## wurtzite AlAs in P63mc
HSE06+BSE results
median energy of optical excitations: 4.373 eV

## zinc-blende ZnS in F-43m
PBEsol+D3(BJ) results
cell volume per atom: 18.7 Å3/atom
observed: volume 20.51 Å³/atom (diffraction)

## monoclinic W5Mo3N8 in #12
HSE06 results
computed E_gap: 0.00 eV

## cubic LaO in #217
HSE06 results
remark: doubtful: it includes the strain energy of another functional's geometry
formation energy per atom: -2.88 eV per atom